Calculated properties

HfTi<sub>2</sub>TaSi<sub>4</sub> [Pmmm] / DFT-LDA / electronic DOS in a window of about ±0.2 eV centered on the Fermi energy: 0.598 states/eV per atom
TaW<sub>2</sub>Mo<sub>2</sub>C<sub>5</sub> [P3m1], +1.5% shear strain between [1-100] and [0001] / r2SCAN meta-GGA / electronic DOS in a window of about ±0.2 eV centered on the Fermi energy: 0.267 states/eV per atom
BaMnZn<sub>2</sub> [P4/mmm], spins alternating (001) planes / DFT (PBE) / net spin moment: 0.00 μ_B/atom
CsLaZr2O6 [Amm2] / HSE06 hybrid DFT / calculated min. direct gap: 5.002 eV
La2TiVO6 [P4/mmm] / DFT (PBEsol) / electronic DOS in a window of about ±0.2 eV centered on the Fermi energy: 0.460 states/eV per atom / degree of spin polarisation around E<sub>F</sub>: 22.56 % / max. atomic spin moment m<sub>s</sub>: 1.267 μ_B
AgGaOSe [R3m] / MACE-MPA-0 (machine-learned potential) / E<sub>f</sub>: -0.55 eV/atom
wurtzite BP [P63mc], at 7.5 GPa / DFT-LDA / volume: 10.9 Å³ per atom [measured: BP (F-43m) at ambient pressure: volume 11.68 Å³/atom (diffraction)]
Li<sub>6</sub>CTe [P-6m2] / DFT (PBE) / E<sub>f</sub>: -0.13 eV/atom
InGe<sub>2</sub>SbS<sub>5</sub>, sheet, +2.4% biaxial strain in its plane / DFT-LDA (remark: doubtful) / EA: 5.24 eV
ZrGeCSi [P3m1] / DFT (PBEsol) / E<sub>f</sub>: -0.11 eV/atom
gamma-Au<sub>5</sub>Zn<sub>8</sub> [I-43m] / DFT (PBE) / volume: 16.1 Å³ per atom [measured: volume 15.32 Å³/atom (diffraction)]
lithium antimonide [Fm-3m], +2.4% biaxial strain in the (111) plane, other dimensions held / GW (G₀W₀@PBEsol) / calculated min. direct gap: 2.626 eV [measured: Li3Sb (Fm-3m): smallest direct gap 3.1 eV (film, optical)]
cobalt(II) bromide [P-3m1], spins alternating (10-11) planes / DFT-LDA / max. atomic spin moment m<sub>s</sub>: 1.725 μ_B [measured: CoBr2 (P-3m1): ordered moment 2.8 μB (for Co, neutron diffraction)]
orthorhombic MgGeN2 [Pna21], +3% biaxial strain in the (100) plane / HSE06@PBE / calculated energy gap: 3.87 eV [measured: MgGeN2 (Pna21): band gap 4.28 eV (film, optical transmittance)]
antipolar orthorhombic hafnium oxide / SCAN (remark: doubtful: it includes the strain energy of another functional's geometry) / E<sub>f</sub>: -3.91 eV/atom [measured: HfO2 (monoclinic, P21/c): formation enthalpy -1145 kJ/mol]
rubidium graphite [Fddd], at 8 GPa / SevenNet-0 (machine-learned potential) / volume: 12.1 Å³ per atom
PbSnP<sub>2</sub> [R3m], +1.5% biaxial strain in the (0001) plane / PET-MAD-S 1.6+D3(BJ) (machine-learned potential) / volume: 31.7 Å³ per atom
HfSSe [P3m1] / DFT-LDA / volume: 21.7 Å³ per atom
PtPdSe4 [P21/c], +3% uniaxial strain along [010], other dimensions held / r2SCAN meta-GGA / calculated energy gap: 0.33 eV
TiMoN<sub>2</sub> [R-3m] / PET-OMat-S (machine-learned potential) / elastic modulus C<sub>44</sub>: 160.1 GPa / Poisson's ratio from the Hill-averaged bulk and shear moduli: 0.362 / polycrystalline P-wave velocity: 7.794 km s⁻¹ / S-wave velocity of the polycrystalline material: 3.622 km s⁻¹ / Debye temperature derived from elastic moduli: 566.6 K
monoclinic potassium hexabromostannate, -1.5% biaxial strain in the (001) plane / r2SCAN meta-GGA / volume: 33.2 Å³ per atom
Hf2Ag [I4/mmm], at 1.5 GPa / MACE-MPA-0 (machine-learned potential) (remark: without LO-TO splitting) / maximum zone-center phonon frequency (no LO-TO splitting): 151 1/cm
Bi<sub>2</sub>Te<sub>2</sub>Se, sheet, +1.6% biaxial strain in its plane / SCAN / hole effective mass (harmonic mean over directions): 0.542 mₑ
HfTa3O8 [Pmmm], -4.5% uniaxial strain along [010] / DFT (PBEsol) / unit cell dimension a: 3.079 Å / lattice parameter b: 6.585 Å / c-axis lattice parameter: 6.894 Å / ρ: 10.09 g/cm³ / mean NN distance: 2.000 Å / d<sub>min</sub>(O–first shell): 1.959 Å
CaTaO<sub>3</sub> [Pm-3m], -0.75% uniaxial strain along [110] / DFT (PBE) / electronic DOS in a window of about ±0.2 eV centered on the Fermi energy: 0.226 states/eV per atom
Cs4V5O12 [P-3m1] / PBE+U / max. atomic spin moment m<sub>s</sub>: 2.600 μ_B
mercuric bromide [P4<sub>2</sub>/nmc], -3% biaxial strain in the (001) plane / r2SCAN+D3(BJ) (remark: without LO-TO splitting) / maximum zone-center phonon frequency (no LO-TO splitting): 175 1/cm
wurtzite AlP [P63mc] / AM05 / hole effective mass (harmonic mean over directions): 0.459 mₑ
cubic CsPbCl3 [Pm-3m] / r2SCAN meta-GGA / Poisson's ratio from the Hill-averaged bulk and shear moduli: 0.316 / polycrystalline P-wave velocity: 3.101 km s⁻¹ / S-wave velocity of the polycrystalline material: 1.609 km s⁻¹ / Debye temperature derived from elastic moduli: 161.5 K [measured: Poisson's ratio 0.373 (cubic perovskite, single crystal, 323 K, isotropic Hill average from single-crystal elastic constants, ultrasonic pulse), longitudinal speed of sound 2.594 km/s (cubic perovskite, 323 K, isotropic Hill average from single-crystal constants, pulse ultrasonic elastic constants), transverse speed of sound 1.166 km/s (cubic perovskite, single crystal, 323 K, isotropic Hill average from single-crystal elastic constants, ultrasonic pulse), Debye temperature 119 K (cubic perovskite, single crystal, 323 K, from elastic constants, isotropic Hill average from single-crystal elastic constants, ultrasonic pulse)]
Y<sub>3</sub>InN<sub>4</sub> [I4/mmm] / DFT (PBE) / calculated energy gap: 0.90 eV
HfZrW<sub>3</sub>Ti<sub>3</sub>Si<sub>8</sub> [Pmm2], +2.4% biaxial strain in the (001) plane / DFT (PBE) / longest Zr bond length in the first coordination shell: 3.212 Å / out-of-plane strain ε<sub>⊥</sub> for the (001) orientation: -2.837 %
CuPS<sub>2</sub> [Pnma] / PBE+D3(BJ) / volume: 17.5 Å³ per atom